Task: estimate the DFT (r2SCAN) result for a (11-20)-oriented surface of InGa₃BP₅ (space group #160) (5.7 Å slab) (remark: doubtful: the cells may differ in a second way, such as a distortion that only some of them made, so their differences needn't come from the stated change).
Answer: ionization energy 5.13 eV

Q: What does DFT (PBEsol) give for a (100)-oriented surface of Tl₂HSBr (space group #11) (12.0 Å slab)?
A: The theoretical band gap is 1.84 eV.

Task: estimate the hybrid DFT (HSE06) result for neutral V_Ge (site 6 of 6) in Sn₂Ge₆Se₇Te (space group #6) (32-atom supercell).
Answer: theoretical widest gap near the Fermi level 0.794 eV and theoretical gap between filled and empty levels 0.000 eV

Task: estimate the DFT (LDA) result for C40 NbGe₂.
Answer: density of states within about 0.4 eV of the Fermi level 0.359 states/eV per atom

Task: estimate the hybrid DFT (HSE06) result for a (110)-oriented surface of Ge₂Si₃ (space group #15) (4.7 Å slab, dangling bonds saturated with H).
Answer: theoretical band gap 3.32 eV

Task: estimate the hybrid DFT (HSE06) result for a (110)-oriented surface of CoPt₃Cu₂ (space group #25) (8.7 Å slab).
Answer: theoretical band gap 0.00 eV

Task: estimate the hybrid DFT (HSE06) result for a (100)-oriented surface of Nb₃V₅ (space group #65) (7.8 Å slab) (remark: doubtful: it includes the strain energy of another functional's geometry).
Answer: surface energy 2.44 J/m²

Q: What does DD-RSH-CAM give for As_N in Zn₃WN₄ (space group #121) (1 in every 16 substituted)?
A: The theoretical widest gap near the Fermi level is 2.336 eV and the theoretical gap between filled and empty levels is 2.336 eV.
When undoped Zn3WN4 (Pmn21) is measured, the band gap is 4.0 eV (powder, diffuse reflectance).

Q: What does DFT (r2SCAN) give for Ru7B3 (space group P63mc)?
A: The density of states within about 0.4 eV of the Fermi level is 0.817 states/eV per atom.

Q: What does HSE12s give for a slab cut parallel to the (10-10) plane of Sc₃Pt₂ (~12 Å thick, outermost Pt replaced by Ag)?
A: The theoretical band gap is 0.00 eV.

Task: estimate the r²SCAN+rVV10 result for a (110)-oriented surface of MgZrCo₂ (space group #225) (8.6 Å slab).
Answer: surface energy 2.30 J/m²

Q: What does DFT (PBEsol) give for a slab cut parallel to the (101) plane of CdO (~10 Å thick, outermost Cd replaced by Zn)?
A: The electron affinity is 4.93 eV.